| Crystal | Symmetry | System | lab value | Functional | Remark | Result |
|---|---|---|---|---|---|---|
| Bi2InSbS2Te4 | Pm | sheet, 1 layer | - | PBE+D3(BJ) | doubtful | electron band mass 0.13 m₀ |
| wurtzite magnesium monoxide | No. 186 | Ga_{Mg} defect, 1 in 18 | undoped MgO (magnesia, Fm-3m): band gap = 7.8 eV | mBJ | - | calculated max. energy gap near EF 5.089 eV; calculated energy gap between occupied and unoccupied states 0.000 eV |
| CoAl | C2/m | (010) surface, 3.9 Å film | - | GGA-PBE | - | work function Φ 4.5 eV |
| Ge6Hf3Ni7Zr | No. 166 | - | - | SevenNet-l3i5 (machine-learned potential) | - | bulk modulus 166 GPa |
| silicon(IV) oxide (SiO2) | No. 4 | (100) surface, 4.3 Å film | SiO2 (amorphous): mean surface energy = 0.259 J/m² (296 K, surface in air, HF solution calorimetry) | DFT-LDA | doubtful: it includes the strain energy of another functional's geometry | γ_surf 0.7 J m⁻² |
| ordered Sb2S1.5Te1.5 | No. 8 | - | - | PBE+D3(BJ) | - | cell parameter a 7.057 Å; lattice parameter b 4.074 Å; c-axis lattice parameter 19.07 Å |
| AlMnNiSi (110) | No. 216 | 8.0 Å film | - | GGA-PBEsol | doubtful: it includes the strain energy of another functional's geometry | γ_surf 1.6 J m⁻² |
| hcp Gd | P63/mmc | - | ordered moment = 6.44 μB (single crystal, for Gd, local 4f moment by spin density integration, below saturation at unstated measurement temperature, excludes conduction electron polarization, polarized neutron diffraction) | WC | - | average electron speed at the Fermi level 1.740 10⁵ m/s; maximum local spin moment 7.219 Bohr magnetons |
| ordered Mg0.5Zn0.5O (11-20) | No. 160 | 4.9 Å film | Mg0.5Zn0.5O (alloy): band gap = 4.5 eV (film) | HSE06@PBE | - | calculated electronic band gap 3.8 eV |
| SSeW | No. 160 | freestanding sheet, 4 layers | - | GGA-PBEsol | doubtful | ionization potential 5.6 eV |
| CaF2 | - | (111) film, about 13 Å thick | - | HSE06@PBE | - | calculated Eg^dir 8.888 eV |
| HfO4W | No. 2 | - | - | GGA-PBE | - | cell parameter a 5.012 Å; lattice parameter b 5.138 Å; c-axis lattice parameter 5.366 Å; crystal density 10.52 g cm⁻³; average distance from each atom to its closest neighbor 2.058 Å; minimum distance between any two atoms 2.005 Å |
| ordered PtGe0.5Si0.5 | No. 31 | - | - | PET-OMat-S (machine-learned potential) | - | mean atomic volume 16 Å³ per atom |
| palladium (Pd) | - | slab model of the (001) surface, about 10 Å thick, with Ir for the outermost Pd | - | GGA-PBE | - | work function Φ 5.7 eV |
| wurtzite AlP | P63mc | (10-10) surface, 6.7 Å film | - | r²SCAN | - | ionization potential 6.0 eV |
| Ge4SeSnTe4 | No. 8 | neutral Se_{Te} defect (site 2 of 4), 30-atom cell, from the pure elements | - | PET-MAD-S 1.6 (machine-learned potential) | doubtful: it includes the strain energy of another functional's geometry | formation energy E_f -0.1 eV |
| CuLi2O8W2 | No. 2 | - | ordered moment = 0.65 μB (for Cu, 1.5 K, neutron powder diffraction) | RPBE | - | maximum local spin moment 0.613 Bohr magnetons |
| α-germanium(II) sulfide | - | freestanding sheet, 2 layers | - | DFT-LDA | - | electron band mass 2.21 m₀ |
| GaInTe4Zn | No. 82 | - | - | GGA-PBE | - | ΔHf -0.4 eV atom⁻¹ |
| GeHfSSe3 | - | freestanding sheet | - | GGA-PBE | doubtful: the cell and its end members may not have kept one structure | E_mix (reference: Ge2Se3S and Hf2Se3S sheets of the same type) 67.64 meV atom⁻¹ |
| AlInO3 | R32 | neutral In vacancy, 40-atom cell, from the pure elements | - | GGA-PBEsol | - | formation energy E_f 7.3 eV |
| ordered Sn0.5Ge0.5 (11-20) | No. 186 | 4.3 Å film, hydrogen-capped | - | GGA-PBEsol | - | ionization potential 5.3 eV |
| γ-Ca3O8P2 | - | - | Ca3O8P2 (β (low-temperature form), R3c): formation enthalpy = -3.285 eV/atom (298 K) | GGA-PBEsol | - | ΔHf -3.0 eV atom⁻¹ |
| CdPtSb3 | No. 107 | freestanding sheet, 3 layers | - | r²SCAN | - | density of states within about 0.2 eV of the Fermi energy 0.467 states/eV per atom |
| 3R-molybdenum(IV) selenide | - | freestanding sheet, 2 layers | - | r²SCAN+rVV10 | doubtful | conduction band minimum below the vacuum level 4.1 eV |
| C5NNb3Ta3 | No. 6 | - | - | GGA-PBE | - | ΔHf -0.3 eV atom⁻¹ |
| Al2In2PSb3 | No. 160 | Si_{P} defect, 1 in 4 | - | r²SCAN | - | cell parameter a 4.351 Å; c-axis lattice parameter 43.66 Å; average distance from the dopant site to its 4 nearest neighbors 2.555 Å; relative change in volume per atom 0.007 % |
| Sc3InN4 | Pm-3m | - | - | LAK | - | G_VRH 140.7 GPa; aggregate Young's modulus Y (VRH) 342.3 GPa; mixing enthalpy with respect to Fm-3m InN and Fm-3m ScN 46.05 meV atom⁻¹; VRH Poisson's ratio 0.217; vL (polycrystal) 8.588 km/s; polycrystalline transverse sound velocity 5.165 km/s |
| FeNi2 (001) | No. 139 | 21.2 Å film | - | GGA-PBE | - | γ_surf 2.1 J m⁻² |
| caesium lithium sulphate (CsLiSO4) | No. 173 | neutral v_{S} defect, 28-atom cell | - | DFT-LDA | - | net spin magnetisation per cell 6 Bohr magnetons; maximum local spin moment 1.450 Bohr magnetons |
| As2GaIn3Sb2 | No. 6 | neutral v_{In} defect (site 1 of 3), 32-atom cell | - | revPBE | - | density of states within about 0.4 eV of the Fermi energy 0.216 states/eV per atom |
| C5Hf2WZr2 | No. 166 | - | - | PET-OMat-S (machine-learned potential) | - | G_VRH 176.3 GPa; aggregate Young's modulus Y (VRH) 427.5 GPa; single-crystal elastic constant C11 478.5 GPa; single-crystal elastic constant C12 130.6 GPa; single-crystal elastic constant C13 138.8 GPa; single-crystal elastic constant C33 455.5 GPa |